DFT results

CsGaSi2O6 (C2221)
functional: r2SCAN meta-GGA
mean atomic volume: 16.7 Å^3/atom

Ag2GeS3 (Cmc21)
functional: r2SCAN meta-GGA
mean atomic volume: 22.4 Å^3/atom
observed: volume 22.06 Å³/atom (diffraction)

LaIrAlSi (Cmcm)
functional: r2SCAN meta-GGA
mean atomic volume: 20.1 Å^3/atom

cobalt oxide hydroxide (CoO2H) (R-3m)
functional: r2SCAN+U
mean atomic volume: 7.6 Å^3/atom
observed: CoO2H (P63/mmc): volume 7.77 Å³/atom (diffraction)